How well do first-principles methods describe orthorhombic NdCrO3?

Volume: calculated: HSE06 hybrid DFT 11.45 Å³/atom; r2SCAN+U+rVV10 11.44 Å³/atom; r2SCAN meta-GGA 11.5 Å³/atom; DFT (PBE) 11.7 Å³/atom; r2SCAN+U 11.55 Å³/atom | measured: 11.43 Å³/atom (diffraction)
Density: calculated: r2SCAN meta-GGA 7.05 g/cm³; DFT (PBE) 6.93 g/cm³; r2SCAN+U+rVV10 7.09 g/cm³; HSE06 hybrid DFT 7.08 g/cm³; r2SCAN+U 7.02 g/cm³ | measured: 7.088 g/cm³ (perovskite, from unit-cell volume)
Curie-Weiss temperature: calculated: r2SCAN linear response -260 K | measured: -292 K (magnetic susceptibility)
Néel temperature: calculated: r2SCAN linear response, Monte Carlo 173 K | measured: 224 K (Cr sublattice); 214 K; 219 K (Cr spin ordering)